Computed values

ordered BaPdTe₀.₇₅Se₀.₂₅ (Imm2, #44) by DFT-PBEsol (remark: without LO-TO splitting) → highest zone-center phonon frequency 174 cm⁻¹
La3Au3SbAs2H3 (R3) by DFT-r2SCAN (remark: without LO-TO splitting) → highest zone-center phonon frequency 1309 cm⁻¹
CaAuF₅ (P1̄, #2), (001) in-plane biaxial strain of +0.5% by DFT-r2SCAN (remark: without LO-TO splitting) → highest zone-center phonon frequency 605 cm⁻¹
BaB2GeO6 (R-3), +1.5% uniaxial strain along [0001], other dimensions held by DFT-PBEsol (remark: without LO-TO splitting) → highest zone-center phonon frequency 1214 cm⁻¹
RbY2TlS4 (P-6m2) by DFT-HSE06 (remark: without LO-TO splitting) → highest zone-center phonon frequency 313 cm⁻¹
V₂PdN (P6₃/mmc, #194) by PET-MAD-S 1.6 (machine-learned potential) (remark: without LO-TO splitting) → highest zone-center phonon frequency 629 cm⁻¹
LaCu₂P₂ (P3̄m1, #164) by PET-MAD-S 1.6 (machine-learned potential) (remark: without LO-TO splitting) → highest zone-center phonon frequency 322 cm⁻¹
KAs4O6I (P6/mmm) by DFT-PBEsol (remark: without LO-TO splitting) → highest zone-center phonon frequency 768 cm⁻¹
ZrCo2As2 (I4/mmm) by DFT-PBEsol (remark: without LO-TO splitting) → highest zone-center phonon frequency 329 cm⁻¹
Co₂Ni₄AlGe₅ (I4/mmm, #139) by DFT-r2SCAN (remark: without LO-TO splitting) → highest zone-center phonon frequency 298 cm⁻¹
In2Al2N3Sb (Pm), +3% biaxial strain in the (100) plane by PET-OMat-S (machine-learned potential) (remark: without LO-TO splitting) → highest zone-center phonon frequency 667 cm⁻¹
D019 Fe3Ga (P63/mmc), +1.6% uniaxial strain along [0001] by PET-OMat-S (machine-learned potential) (remark: without LO-TO splitting) → highest zone-center phonon frequency 283 cm⁻¹
HgTl₂PbBr₄ (C2/m, #12), (010) plane strained biaxially by -2.25%, remaining dimensions unchanged by DFT-PBEsol (remark: without LO-TO splitting) → highest zone-center phonon frequency 136 cm⁻¹
ordered Ag₂ZnIn₀.₅Ga₀.₅ (Cmmm, #65), +1.5% axial strain in the [001] direction by DFT-HSE06 (remark: without LO-TO splitting) → highest zone-center phonon frequency 163 cm⁻¹
ordered Hf₀.₅Zr₀.₅O₂ (I4̄m2, #119), (001) in-plane biaxial strain of +1.5% by DFT-r2SCAN (remark: without LO-TO splitting) → highest zone-center phonon frequency 608 cm⁻¹
Ag₂ZnSnSTe₃ (Cm, #8) by DFT-r2SCAN (remark: without LO-TO splitting) → highest zone-center phonon frequency 286 cm⁻¹
tetragonal zircon BiVO₄ (I4₁/amd, #141), +3% axial strain in the [001] direction by DFT-PBEsol (remark: without LO-TO splitting) → highest zone-center phonon frequency 855 cm⁻¹ [measured: unstrained BiVO4 (I41/amd): highest zone-centre phonon = 858 cm⁻¹ (Raman)]
Ge₃Se₄O₂ (P1, #1), (010) in-plane biaxial strain of +2.4% by DFT-PBEsol (remark: without LO-TO splitting) → highest zone-center phonon frequency 744 cm⁻¹
Pb₂ZnI₆ (P3̄1m, #162), fixed Pb₂CdI₆ cell by rev-vdW-DF2 (remark: without LO-TO splitting) → highest zone-center phonon frequency 127 cm⁻¹
Rb2NaAlF6 (P-3m1) by SevenNet-l3i5 (machine-learned potential) (remark: without LO-TO splitting) → highest zone-center phonon frequency 568 cm⁻¹
BiCuO2 (P63/mmc) by DFT-r2SCAN (remark: without LO-TO splitting) → highest zone-center phonon frequency 693 cm⁻¹
AgCNS (R3m, #160) by DFT-r2SCAN (remark: without LO-TO splitting) → highest zone-center phonon frequency 2232 cm⁻¹ [measured: AgCNS (C2/c): highest zone-centre phonon = 2150 cm⁻¹ (powder, Raman)]
Bi₃O₄Br (P4/mmm, #123) by DFT-PBEsol (remark: without LO-TO splitting) → highest zone-center phonon frequency 488 cm⁻¹
ZrTa2Ru (P4mm) by DFT-PBEsol (remark: without LO-TO splitting) → highest zone-center phonon frequency 223 cm⁻¹
ordered TiMoSe₂.₅Te₁.₅ (P3m1, #156), (0001) in-plane biaxial strain of +1% by rVV10 (remark: without LO-TO splitting) → highest zone-center phonon frequency 305 cm⁻¹
V4NiPd (Cmmm), +3% biaxial strain in the (001) plane by DFT-HSE06 (remark: without LO-TO splitting) → highest zone-center phonon frequency 299 cm⁻¹
TiRu₃ (P6₃/mmc, #194) by MACE-MPA-0 (machine-learned potential) (remark: without LO-TO splitting) → highest zone-center phonon frequency 179 cm⁻¹
Ta₂Se₃ (P2₁/m, #11) by DFT-r2SCAN (remark: without LO-TO splitting) → highest zone-center phonon frequency 282 cm⁻¹
HgSn₄S₅ (R3̄m, #166) by DFT-r2SCAN (remark: doubtful: differences from other cells or methods may come from unequal k-meshes, smearings or other settings; without LO-TO splitting) → highest zone-center phonon frequency 224 cm⁻¹
TiAl2 (Cmmm), -1% biaxial strain in the (100) plane by DFT-HSE06 (remark: without LO-TO splitting) → highest zone-center phonon frequency 367 cm⁻¹
Cs₄BeAs₂ (R3̄m, #166) by PET-OMat-S (machine-learned potential) (remark: without LO-TO splitting) → highest zone-center phonon frequency 738 cm⁻¹
ScTaO₄ (C2/c, #15), (001) in-plane biaxial strain of -1.2% by DFT-PBEsol (remark: without LO-TO splitting) → highest zone-center phonon frequency 817 cm⁻¹